Calculated properties

| Compound | Symmetry | Case | lab value | Method | Remark | Highest Γ-point phonon frequency [cm-1] |
|---|---|---|---|---|---|---|
| cubic Cd<sub>3</sub>HgSe<sub>4</sub> | P-43m | - | - | Stillinger-Weber (force field) | without LO-TO splitting | 252 |
| InGa2P3 | P3m1 | - | - | PET-OMAD-S (machine-learned potential) | without LO-TO splitting | 360 |
| trigonal Mo<sub>2</sub>Pt<sub>3</sub> | P-3m1 | - | - | MACE-MPA-0 (machine-learned potential) | without LO-TO splitting | 193 |
| trigonal Si<sub>2</sub>CGe | P3m1 | -3.6% uniaxial strain along [0001] | - | GFN1-xTB (tight binding) | without LO-TO splitting | 708 |
| WMoS2Se2 | Cm | +1.6% uniaxial strain along [010], other dimensions held | - | PBE+D3(BJ) | without LO-TO splitting | 402 |
| orthorhombic TiNbAl<sub>6</sub> | Cmmm | -0.5% uniaxial strain along [100] | - | DFT (PBE) | without LO-TO splitting | 381 |
| orthorhombic Hf<sub>3</sub>TiO<sub>8</sub> | Cmmm | - | - | DFT (PBEsol) | without LO-TO splitting | 702 |
| orthorhombic LiInOTe | Pmm2 | -1.5% biaxial strain in the (001) plane | - | DFT (PBE) | without LO-TO splitting | 401 |
| orthorhombic ErHfC<sub>4</sub> | Pmmm | - | - | PET-OMat-S (machine-learned potential) | without LO-TO splitting | 943 |
| triclinic AsNbO<sub>4</sub> | P-1 | - | - | DFT (r2SCAN) | without LO-TO splitting | 928 |
| rhombohedral Hg<sub>5</sub>S<sub>3</sub>Se<sub>2</sub> | R3m | - | - | Stillinger-Weber (force field) | without LO-TO splitting | 342 |
| tetragonal TlCuMnN<sub>2</sub> | P-4m2 | - | - | PET-OMat-S (machine-learned potential) | without LO-TO splitting | 530 |
| monoclinic Cd<sub>3</sub>ZnSn<sub>2</sub>O<sub>8</sub> | Pm | - | - | SevenNet-l3i5 (machine-learned potential) | without LO-TO splitting | 587 |
| alpha-SnSe | Pnma | - | - | DFT-LDA | without LO-TO splitting | 183 |
| BN | F-43m | - | highest zone-centre phonon 1056 cm⁻¹ (zinc blende (cubic), Raman scattering) | GFN1-xTB (tight binding) | without LO-TO splitting | 1007 |
| orthorhombic Fe<sub>2</sub>Co<sub>3</sub>PdNi<sub>2</sub> | Pmm2 | - | - | EAM (force field) | without LO-TO splitting | 295 |
| antifluorite Mg2Sn | Fm-3m | - | highest zone-centre phonon 221 cm⁻¹ (antifluorite, ceramic, 300 K, Raman spectroscopy) | AM05 | without LO-TO splitting | 235 |
| monoclinic Ga<sub>2</sub>Al<sub>2</sub>SnO<sub>8</sub> | C2/m | - | - | DFT (r2SCAN) | without LO-TO splitting | 850 |
| PbSrHf2O6 | P-6m2 | - | - | SevenNet-l3i5 (machine-learned potential) | without LO-TO splitting | 679 |
| rhombohedral LiFe<sub>6</sub>SnGe<sub>3</sub> | R3m | - | - | SevenNet-l3i5 (machine-learned potential) | without LO-TO splitting | 441 |
| Sc6Y2CN | Fm-3m | - | - | DFT (PBE) | without LO-TO splitting | 299 |
| rhombohedral PtCo<sub>2</sub>NiSi<sub>8</sub> | R3m | - | - | SevenNet-l3i5 (machine-learned potential) | without LO-TO splitting | 425 |
| NaBaLaTeO6 | F-43m | - | - | DFT (PBE) | without LO-TO splitting | 722 |
| orthorhombic SnGeO<sub>4</sub> | Cmmm | +3% uniaxial strain along [100] | - | rigid-ion Morse (force field) | without LO-TO splitting | 898 |